Computed values

Formula & Symmetry & Case & Functional & Remark & Result & lab value \\
\hline
PbRb2O3 & Cmcm & -0.8% [100] uniaxial strain & DFT (PBEsol) & - & a 10.70 Å; unit cell dimension b 7.496 Å; c-axis length 6.027 Å; density ρ 5.858 g/cm³; average nearest-neighbor distance 2.318 Å; min. Pb–1NN distance 2.031 Å & unstrained PbRb2O3 (Pnma): density = 5.84 g/cm³ (single crystal, X-ray density, X-ray diffraction) \\
3R-tungsten(IV) sulfide & - & - & DFT-LDA & - & volume per atom 17 Å3/atom & volume = 17.74 Å³/atom (diffraction) \\
ordered Sc0.5In0.5N & P3m1 & - & GW (G0W0@PBE) & - & computed minimum direct energy gap 1.959 eV & - \\
AlB3As4 & P-6m2 & - & PBE+D3(BJ) & doubtful & c-axis length 13.99 Å & - \\
Hf5Sc & P-62m & - & r2SCAN meta-GGA & - & mean density of states in a window of roughly ±0.2 eV centred on E_F 0.619 states/eV per atom & - \\
SnRb4O4 & P-1 & - & DFT (PBE) & - & formation energy from the elements -1.5 eV atom⁻¹ & - \\
KLaZr2O6 & P4/mmm & - & PBEsol+U & - & computed E_gap 3.0 eV & - \\
ST12 carbon & - & - & PBE0@PBE & - & computed E_gap 7.0 eV & C (phase not stated): band gap = 5.5 eV (indirect) \\
Cd3ZnS3Se & Pm & - & r2SCAN meta-GGA & - & volume per atom 25 Å3/atom & - \\
NbTa2HfN4 & P2/m & - & MACE-MPA-0 (machine-learned potential) & - & volume per atom 11 Å3/atom & - \\
Sr2PbZrO6 & Fm-3m & - & DFT (PBEsol) & without LO-TO splitting & highest-frequency Γ mode without LO–TO splitting 798 1/cm & - \\
Sb2Ga3N3As2 & R3m & - & DFT-LDA & - & volume per atom 16 Å3/atom & - \\
alpha-gallium mononitride & - & - & DFT (PBE) & - & computed minimum direct energy gap 1.936 eV & band gap = 3.42 eV (direct) \\
ReTiSe4 & P-6m2 & keeping the WReSe4 lattice & DFT (PBE) & - & computed E_gap 0.0 eV & - \\
PdNiSi2 & Pmc21 & +1% uniaxial strain along [001] & DFT (PBEsol) & - & volume per atom 13 Å3/atom & - \\
antiperovskite PdMn3N & - & - & DFT (PBE) & not the ground state & a 3.929 Å; density ρ 7.807 g/cm³; average nearest-neighbor distance 2.127 Å & a = 3.979 Å (diffraction) \\
Pd2Pt4Si3 & Amm2 & +2.25% shear deformation between [010] and [100] & DFT (PBE) & - & average nearest-neighbor distance 2.454 Å; min. Si–1NN distance 2.392 Å; d_max from Si to its first coordination shell 2.927 Å & - \\
tetragonal perovskite strontium tin oxide & - & - & DFT (PBEsol) & - & volume per atom 13 Å3/atom & SrSnO3 (Pnma): volume = 13.13 Å³/atom (diffraction) \\
ordered ReS0.5Se1.5 & - & 2D form & PBE+SOC & doubtful & WF 4.4 eV & - \\
SnSiTe & P4/nmm & biaxially strained by +2.4% in the (001) plane, cell otherwise fixed & r2SCAN+rVV10 & - & average nearest-neighbor distance 2.934 Å; min. Te–1NN distance 3.050 Å; d_max from Te to its first coordination shell 3.050 Å & - \\
Co6AsP & C2 & -1.5% biaxial strain in the (010) plane & DFT (PBEsol) & - & mean density of states in a window of roughly ±0.4 eV centred on E_F 1.105 states/eV per atom; spin polarization P close to the Fermi level -48.41 %; largest single-site spin moment (m_max) 1.331 μ_B; E_strained − E_unstrained 4.572 meV/atom; mean in-plane normal stress in the tension-positive convention -4.600 GPa & - \\
MgSnO3 & R32 & +2.4% uniaxial strain along [11-20] & DFT (PBEsol) & - & a 5.257 Å; c-axis length 14.11 Å; density ρ 5.549 g/cm³; average nearest-neighbor distance 2.047 Å; min. O–1NN distance 2.041 Å; d_max from O to its first coordination shell 2.238 Å & - \\
Ge2SiN4 & Cc & - & optB86b-vdW & - & computed E_gap 2.4 eV & - \\
CaF2 & Fm-3m & - & DFT (PBE) & - & computed minimum direct energy gap 7.356 eV & smallest direct gap = 12.1 eV (far-UV reflectance) \\